Q: What does DFT (r2SCAN) give for the (100) surface plane of ZrZnGa₂ (P4/mmm, no. 123)?
A: The surface energy is 1.46 J/m2.

Q: What does HSEsol give for AlGe₂₆Te₂₇ (Fm3̄m, no. 225)?
A: The volume is 25.9 Å³/atom.

Q: What does the study of a defect (r²SCAN, against HSE06's band edges) give for interstitial Cu in ilmenite-type ZnGeO3 (R-3)?
A: The defect's formation energy in mid-gap, under the growth that favours it is 1.83 eV and the mid-gap cost of interstitial Cu from its element is 1.83 eV.

Q: What does r²SCAN+rVV10 give for CaCo₂Si₃ (Cmcm, no. 63)?
A: The bulk modulus is 147 GPa.

Task: estimate the r²SCAN+U result for a neutral oxygen vacancy defect in Ni₅ZrO₄(BO₃)₂ (Pnma, no. 62).
Answer: change of the net moment by a vacancy 0.00 μB

Task: estimate the DFT (r2SCAN) result for orthorhombic Mn2B (Fddd).
Answer: magnetic moment 0.00 μB/atom

Q: What does DFT (r2SCAN) give for the (100) surface plane of Zr₄Co₂N (Fd3̄m, no. 227)?
A: The surface energy is 2.18 J/m2.

Task: estimate the band alignment in G0W0 (on r²SCAN's bands) result for the (001) surface of scheelite-type SrMoO4 (I41/a).
Answer: ionisation energy by G0W0 8.65 eV, electron affinity by G0W0 2.47 eV, margin for making hydrogen at pH 7 by G0W0 1.56 eV, margin for making oxygen at pH 7 by G0W0 3.39 eV and limiting margin for splitting neutral water by G0W0 at the most stable face 1.56 eV

Q: What does r²SCAN+rVV10, against HSE06's band edges give for chromium on the indium site in InP?
A: The defect's donor level, below the conduction-band bottom is 0.99 eV, the defect's acceptor level, above the valence-band top is 1.06 eV, the defect's deepest level, from the nearer band edge is 0.43 eV, the peak of the defect's emission is 0.74 eV and the defect's classical barrier to capture is 0.56 eV.

Q: What does r²SCAN+rVV10, against HSE06's band edges give for nickel at an interstitial site in ZrSnO₃ (R3̄, no. 148)?
A: The defect's donor level, below the conduction-band bottom is 1.70 eV, the defect's acceptor level, above the valence-band top is 2.13 eV and the defect's deepest level, from the nearer band edge is 1.24 eV.

Q: What does DFT (r2SCAN) give for Ba5Bi3O (Pnma)?
A: The formation energy is -1.52 eV/atom.

Task: estimate the hybrid DFT (HSE06) result for BiAlO3 (Pcca) (remark: with spin-orbit coupling).
Answer: energy above competing phases 56 meV/atom

Q: What does r²SCAN, against HSE06's band edges give for As on Hf's site in HfTaN3 (Pnma)?
A: The defect's donor level, below the conduction-band bottom is 0.18 eV, the defect's acceptor level, above the valence-band top is 0.34 eV and the defect's deepest level, from the nearer band edge is 0.18 eV.

Q: What does r²SCANh give for Sn7RuO16 (C2)?
A: The computed band gap is 1.61 eV.

Task: estimate the an optimally tuned hybrid (PBE-based, with a spin-orbit correction) result for ZnC₄O₄N₆H₁₀Cl₂ (P2₁/c, no. 14).
Answer: computed excess of the least direct gap over the band gap, by the optimally tuned hybrid 0.14 eV

Q: What does r²SCAN+rVV10 give for Ba₂Nb₅O₉ (P4/mmm, no. 123)?
A: The density is 6.91 g/cm³, the energy above competing phases is -10 meV/atom, the cohesive energy is 6.88 eV/atom and the states at Fermi level is 0.14 per eV per atom.

Task: estimate the r²SCAN+rVV10 result for the (310) surface plane of Bi₂TiO₅ (Cmc2₁, no. 36).
Answer: semilocal electron affinity 4.05 eV and semilocal ionisation energy 7.15 eV

Q: What does the study of a defect (r²SCAN+rVV10, against HSE06's band edges) give for aluminum on the silicon site in CdIn₂SiAs₄ (I4̄2m, no. 121)?
A: The defect's formation energy in mid-gap, under the growth that favours it is 0.30 eV.

Task: estimate the r²SCAN+U result for Mg₂VO₄ (I4₁/amd, no. 141).
Answer: computed band gap 0.70 eV

Task: estimate the DFT (r2SCAN) result for a neutral oxygen vacancy defect in MgGeTeO₆ (P4₂nm, no. 102) (O-rich conditions).
Answer: formation energy 2.79 eV

Task: estimate the hybrid DFT (HSE06) result for CaGe₄O₉ (P321, no. 150) (carriers: electrons).
Answer: electron mass in HSE06, in the lightest direction 0.37 mₑ, electron mass in HSE06, in the heaviest direction 0.40 mₑ, assured density-of-states mass of the electrons in HSE06 0.38 mₑ, complexity factor of the electrons in HSE06 1, assured complexity factor of the electrons in HSE06 1 and least vertical distance from the electrons' band to the next, near its edge, in HSE06 1.77 eV

Q: What does hybrid DFT (HSE06) give for thortveitite-type In₂Ge₂O₇?
A: The volume is 13.0 Å³/atom.
As measured, In2Ge2O7 (C2/m) has a volume of 12.54 Å³/atom (diffraction).

Task: estimate the the study of doping limits (r²SCAN, against HSE06's band edges) result for chalcopyrite AgAlTe₂.
Answer: n-type doping limit below the conduction-band bottom 0.92 eV, p-type doping limit above the valence-band top -0.22 eV and lower doping limit -0.22 eV

Q: What does DFT (r2SCAN) give for Gd2OSe2 (Pnma)?
A: The formation energy is -2.74 eV/atom.